First-principles data

When GaAl2N3 (P3m1) (+3% uniaxial strain along [0001], other dimensions held) is calculated with HSE06@PBE, the calculated minimum direct band gap is 3.968 eV. Experimentally, GaAl2N3 (alloy, P63mc) has a band gap of 4.87 eV (film, optical transmittance and reflectance).
When orthorhombic AgAu3O8 (Amm2) (on the lattice of AgCu3O8) is calculated with PBE+D3(BJ), the mean NN distance is 1.994 Å and the ⟨dNN⟩ (Au site, 4-fold coordination) is 1.991 Å.
When hexagonal sodium monosulfide (Na2S) (P63/mmc) (at 4 GPa) is calculated with PBE, the harmonic average of the effective mass of holes over crystal directions is 0.562 m_0.
When monoclinic ordered Ta1.5Nb0.5O5 (Pm) (+3.6% biaxial strain in the (001) plane) is calculated with PET-MAD-S 1.6 (machine-learned potential), the E(ε) − E(0) is 4.744 meV/atom and the half-trace of the in-plane stress tensor (compression negative) is 1.165 GPa.
We ran PBEsol on hexagonal Hf3Nb2Al3 (P63/mcm) and found that its volume per atom is 18.4 A^3/atom.
When hexagonal ZrMoTe4 (P-6m2) is calculated with LDA (VWN), the mean density of states in a window of roughly ±0.2 eV centred on EF is 0.345 states/eV per atom.
When rhombohedral gallium(III) antimonide (GaSb) (R-3m) (at 2 GPa) is calculated with r2SCAN, the single-crystal elastic constant C44 is 9.41 GPa.
We ran PET-OMAD-S (machine-learned potential) on orthorhombic TiSiTaC3 (C2221) and found that its heat of formation is -0.02 eV/atom.
We ran PBE on hexagonal ordered Ge1.5Si1.5N4 (P-6) (+3.6% biaxial strain in the (0001) plane) and found that its (0001) out-of-plane strain is -1.193 %.
When rutile (titanium(IV) oxide) (+3% uniaxial strain along [110]) is calculated with GFN1-xTB (tight binding), the E(ε) − E(0) is 5.721 meV/atom and the stress along the uniaxial loading direction (positive for tension) is 6.397 GPa.
We ran PET-OMat-S (machine-learned potential) on a sheet of Bi3SbTe6 (-2.4% biaxial strain in its plane) and found that its E(ε) − E(0) is 7.658 meV/atom and its mean in-plane stress (σxx + σyy)/2 (negative in compression) is -1.576 N/m.
We ran r2SCAN on orthorhombic In3PAsSb (Imm2) and found that its calculated minimum direct band gap is 0.149 eV.
When tetragonal Pb3Sn2CdS6 (P4mm) (at 0.5 GPa) is calculated with r2SCAN, the volume per atom is 25.0 A^3/atom.
We ran r2SCAN on Sc2GeSb2Se7 (P-3m1) (remark: doubtful: it includes the strain energy of another functional's geometry) and found that its heat of formation is -0.91 eV/atom.
When monoclinic Pb3Hf2TiO9 (Pm) is calculated with PBEsol, the heat of formation is -2.57 eV/atom.
When monoclinic HgFeV3O10 (C2/m) is calculated with r2SCAN, the net magnetization is 0.27 Bohr magnetons per atom.
We ran r2SCAN on MgCdCrO4 (Imma) and found that its maximum site-projected spin moment is 2.350 Bohr magnetons.
When triclinic LiMnAsO5 (P-1) is calculated with PBE+U, the a-axis lattice constant is 5.240 Å, the lattice parameter b is 5.452 Å and the c lattice constant is 7.001 Å.
We ran PBEsol on rhombohedral Hf2Ta3C5 (R-3m) (+1% uniaxial strain along [1-100]) and found that its mean transverse strain ε_trans is -0.215 %.
We ran WC on cubic AgCu2Al (F-43m) (at 3 GPa) and found that its volume per atom is 13.3 A^3/atom.
When orthorhombic NbW2Mo2Si10 (Fmmm) is calculated with PET-OMAD-S (machine-learned potential), the arithmetic mean of the Voigt and Reuss shear moduli is 153.5 GPa and the aggregate Young's modulus Y (VRH) is 366.1 GPa.
We ran PET-OMat-S (machine-learned potential) on monoclinic WNbTe4 (P21/m) (remark: doubtful: it includes the strain energy of another functional's geometry) and found that its heat of formation is -0.23 eV/atom.
When orthorhombic Li2CoCl4 (Cmmm) (+1.6% uniaxial strain along [100], other dimensions held) is calculated with PBEsol (remark: doubtful), the minimum distance from Li to its nearest neighbors is 2.516 Å and the longest Li–neighbour distance in the first coordination sphere is 2.546 Å.
When rhombohedral ordered Sn0.5Ge0.25Si0.25 (R3m) (+1.2% uniaxial strain along [11-20]) is calculated with PBE, the a-axis lattice constant is 4.307 Å, the c lattice constant is 21.58 Å, the ρ is 4.817 g/cm3, the mean NN distance is 2.614 Å, the minimum distance from Ge to its nearest neighbors is 2.578 Å and the longest Ge–neighbour distance in the first coordination sphere is 2.685 Å.
We ran revPBE+D3(BJ) on hexagonal gallium monoarsenide (GaAs) (P63/mmc) and found that its mean density of states in a window of roughly ±0.2 eV centred on EF is 0.404 states/eV per atom, its mean Fermi speed is 8.961 10⁵ m/s and its energy relative to zinc blende is 247.9 meV/atom.
When chalcopyrite zinc tin diphosphide is calculated with revPBE+D3(BJ), the bulk elastic modulus is 75 GPa. As measured, it has a bulk modulus of 69.4 GPa (chalcopyrite, 298 K).
When NiTa2 (Fm-3m) (+0.8% uniaxial strain along [001]) is calculated with EAM (force field), the volume per atom is 16.7 A^3/atom. Measurements on unstrained NiTa2 (I4/mcm) find a volume of 15.55 Å³/atom (diffraction).
When orthorhombic ditantalum pentoxide (Ta2O5) (Pmm2) is calculated with optB88-vdW, the volume per atom is 12.6 A^3/atom. As measured, Ta2O5 (Pmmm) has a volume of 12.73 Å³/atom (diffraction).
We ran PBEsol on orthorhombic dizinc stannate (Zn2SnO4) (Pbam) and found that its volume per atom is 11.6 A^3/atom.
We ran PBEsol on 4H-zinc monosulfide (started as P63mc (form 2)) and found that its arithmetic mean of the Voigt and Reuss shear moduli is 34.43 GPa, its aggregate Young's modulus Y (VRH) is 90.18 GPa, its single-crystal elastic constant C11 is 128.4 GPa, its single-crystal elastic constant C12 is 60.32 GPa and its single-crystal elastic constant C13 is 47.26 GPa. Measurements on ZnS (cubic, F-43m) find a shear modulus of 31.5 GPa. Measurements on ZnS (phase not stated) find a Young's modulus of 74.5 GPa (CVD).
We ran PBE on L21 FeCo2In (at 3 GPa) and found that its mean Fermi speed is 5.353 10⁵ m/s and its maximum site-projected spin moment is 2.803 Bohr magnetons.
When hexagonal BaAlGe (P-6m2) (+2.25% biaxial strain in the (0001) plane) is calculated with r2SCAN, the mean density of states in a window of roughly ±0.2 eV centred on EF is 0.490 states/eV per atom, the mean Fermi speed is 4.953 10⁵ m/s, the E(ε) − E(0) is 10.15 meV/atom and the half-trace of the in-plane stress tensor (compression negative) is 2.517 GPa.